ZnSn2O5 (Cmcm) / DD-r2SCANH+SOC / calculated direct band gap: 4.262 eV
K3Ta2BiO9 (P-3m1) / hybrid DFT (HSE06) / calculated direct band gap: 3.479 eV
InAl7N8 (P3m1), on the lattice of GaAl7N8 / HISS+SOC / calculated direct band gap: 3.439 eV
Sc2O3 (Immm) / hybrid DFT (HSE06) / calculated direct band gap: 5.062 eV; vs expt.: Sc2O3 (Ia-3): band gap = 6.0 eV (approximate)
ZnGa2S4 (P-42m) / hybrid DFT (HSE06) / calculated direct band gap: 3.136 eV
SrMg2H6 (P-31m), -2.25% biaxial strain in (11-20), no Poisson relaxation / HISS / calculated direct band gap: 4.460 eV / strain-induced change in total energy: 3.994 meV atom⁻¹ / half-trace of the in-plane stress tensor (compression negative): -2.298 GPa
AgGaTe2 (I-42d), strained +1.2% in shear between [100] and [001] / DFT (PBEsol) / calculated direct band gap: 0.264 eV; vs expt.: unstrained AgGaTe2 (I-42d): band gap = 1.36 eV
Na5CuO4 (C2/m) / GW (G0W0@HSE06) / calculated direct band gap: 3.653 eV
AlNbO4 (F-43m), at 2 GPa / hybrid DFT (HSE06) / calculated direct band gap: 6.621 eV
CaTlO6I (P312), on the lattice of BaTlO6I / DFT-LDA / calculated direct band gap: 1.284 eV
Be2Zn3Se4Te (R3m) / r2SCANh / calculated direct band gap: 2.640 eV
In2Ge2S7 (C2/m) / HISS (remark: doubtful: it relaxed to a cell whose proportions differ from the given one's by over 8%) / calculated direct band gap: 1.714 eV / hole effective mass (harmonic mean over directions): 0.384 mₑ
CaAg2SiS4 (I-42m) / DFT-LDA / calculated direct band gap: 1.807 eV
ordered Sc0.75Al0.25N (Pm-3m), at 2 GPa / hybrid DFT (HSE06) / calculated direct band gap: 1.433 eV
Cu2ZnSiS2Te2 (C2) / hybrid DFT (HSE06) / calculated direct band gap: 1.799 eV
PbGe2Te3 (Cm), +2% biaxial strain in (001), no Poisson relaxation / DD-r2SCANH / calculated direct band gap: 1.281 eV
Fr2AsCl5 (I4mm), +0.75% biaxial strain in the (001) plane / DFT (r2SCAN) / calculated direct band gap: 3.696 eV
BaPb2V6O18 (C2) / hybrid DFT (HSE06) / calculated direct band gap: 4.160 eV
GaAl2N3 (I4/mmm), (001)-plane biaxial strain: +0.8% / LDA+SOC / calculated direct band gap: 3.191 eV; vs expt.: GaAl2N3 (alloy, P63mc): band gap = 4.87 eV (film, optical transmittance and reflectance)
Ga2AlB2P5 (R3m), in the Ga2AlB2As5 lattice / hybrid DFT (HSE06) / calculated direct band gap: 1.444 eV
alpha-SrSiO3 / evGW@r2SCAN / calculated direct band gap: 7.955 eV
BiSeI (C2/m), in the BiSI lattice / MS-PBEl / calculated direct band gap: 1.476 eV; vs expt.: BiSeI (Pnma): smallest direct gap = 1.39 eV (film, room-temperature photoluminescence peak)
BiSb3S4Te2 (Cm), +1% uniaxial strain along [010] / r2SCAN+D3(BJ) / calculated direct band gap: 0.794 eV
AlAsO4 (F-43m) / HISS / calculated direct band gap: 7.322 eV
Li2GeF6 (P-31m) / hybrid DFT (HSE06) / calculated direct band gap: 8.847 eV
BeCd2HgSe4 (Pmm2) / hybrid DFT (HSE06) / calculated direct band gap: 1.358 eV
Cu2GeSSe2 (Cmc2_1), +2.4% biaxial strain in (010), no Poisson relaxation / HLE16 / calculated direct band gap: 0.417 eV
RbLiS (P-6m2), in the RbLiSe lattice / hybrid DFT (HSE06) / calculated direct band gap: 3.250 eV
CdS (P4_2/mnm), uniaxial strain ε = -2.4% along [110] / GW (G0W0@HSE06) / calculated direct band gap: 2.537 eV; vs expt.: unstrained CdS (wurtzite, P63mc): band gap = 2.41 eV (300 K)
CsRbNaAlH6 (F-43m), (001)-plane biaxial strain: -1% / hybrid DFT (HSE06) / calculated direct band gap: 3.647 eV
ordered Ga0.75Al0.25N (I-42m) / AM05 / calculated direct band gap: 2.429 eV; vs expt.: Ga0.75Al0.25N (alloy, P63mc): band gap = 3.95 eV (film, 106 nm, 300 K, spectroscopic ellipsometry)
BeZnTe2 (R3m), +4.5% biaxial strain in the (0001) plane, other dimensions held / hybrid DFT (HSE06) / calculated direct band gap: 2.507 eV